Calculated properties

* Ag4CuIn3 (space group P3m1): vdW-DF3-opt1 near-Fermi-level density of states (DOS, window half-width ≈ 0.2 eV) 0.287 states/eV per atom
* Hg2Sn2STe3 (space group Pmmm, no. 47): HSE06 (remark: doubtful: it includes the strain energy of another functional's geometry) formation energy -0.17 eV atom⁻¹
* NbIrSi (space group Pnma): HSE12s volume 14.5 Å^3/atom [expt.: volume = 14.76 Å³/atom (diffraction)]
* Mo2Ru5 (space group R-3m, no. 166): LDA near-Fermi-level density of states (DOS, window half-width ≈ 0.2 eV) 1.155 states/eV per atom
* Pd2Ga3 (space group P63/mmc, no. 194), constrained to the Pd2Sn3 lattice: HSE06 calculated band gap 0.00 eV
* TiPd3 (space group I4/mmm, no. 139), constrained to the VPd3 lattice: PBEsol average nearest-neighbor distance ⟨dNN⟩ 2.697 angstrom, avg. NN distance at the Ti site (12 neighbors) 2.706 angstrom
* Hg5Se4Te (space group Immm, no. 71): r2SCAN volume 24.7 Å^3/atom
* Al2STe2 (space group Imm2, no. 44): TPSS electron effective mass m* 0.36 mₑ